Within r2SCAN+D3(BJ), ordered Ga₀.₂₅Al₀.₇₅P₀.₅As₀.₅ [P4̄m2] is found to have a calculated smallest direct gap of 1.845 eV.
Within GW (G₀W₀@PBE), silver aluminum sulfide [P3m1] is found to have a calculated smallest direct gap of 2.915 eV. When AgAlS2 (I-42d) is measured, the band gap is 3.19 eV (the energy of the direct band-edge exciton, at 300 K, by thermoreflectance spectroscopy, on a single crystal).
zinc indate [Fd3̄m] (using the ZnGa₂O₄ cell parameters) was studied in GLLB-SC, where its calculated smallest direct gap equals 4.246 eV.
Within WC, HfNiGe [F-43m] is found to have a calculated smallest direct gap of 1.217 eV.
zinc-blende aluminum phosphide (-1% strain applied along the [111] axis) was studied in GW (G₀W₀@PBE), where its calculated smallest direct gap equals 4.129 eV. Experiment gives unstrained AlP (cubic, F-43m) a smallest direct gap of 3.6 eV (4.2 K, at Γ point).
Within GW (G₀W₀@PBE), KF [Fm-3m] (at 10 GPa) is found to have a calculated smallest direct gap of 10.94 eV. When KF (rock salt, Fm-3m) at ambient pressure is measured, the band gap is 10.8 eV (mostly low-temperature values).
Within GW (G₀W₀@PBE), Cd2HgS3 [P3m1] is found to have a calculated smallest direct gap of 0.967 eV.
Within r²SCAN, B₃N₂As [I4̄m2] is found to have a calculated smallest direct gap of 1.406 eV.
B₂AsSb [R3m] (under biaxial strain of +4.5% in the (112̄0) plane, other dimensions fixed) was studied in HSE06@PBE, where its calculated smallest direct gap equals 1.499 eV.
Within GW (G₀W₀@PBE), anatase-type ZrO2 [I41/amd] is found to have a calculated smallest direct gap of 5.886 eV. As measured, ZrO2 (monoclinic, P21/c) has a smallest direct gap of 5.3 eV (electron energy loss spectroscopy).
TiSi₃C₄ [P4̄m2] (+1% (001) biaxial strain) was studied in HSEsol, where its calculated smallest direct gap equals 2.231 eV.
rock-salt lithium hydride was studied in HSE, where its calculated smallest direct gap equals 4.034 eV.
Within SCAN, B1 strontium oxide is found to have a calculated smallest direct gap of 3.821 eV. In the lab, it shows a smallest direct gap of 5.79 eV (NaCl structure, 2 K, at X).
Within HSE06@PBE, rock-salt cesium fluoride [Fm3̄m] (under 6 GPa pressure) is found to have a calculated smallest direct gap of 7.365 eV.
ordered TiPtGe₀.₅Si₀.₅ [P4̄m2] (+4.5% shear, axes [001] and [110]) was studied in SCAN, where its calculated smallest direct gap equals 0.992 eV.
Within GGA-PBE, ScAlN2 [P4/mmm] (+2.4% uniaxial strain along [110]) is found to have a calculated smallest direct gap of 0.721 eV.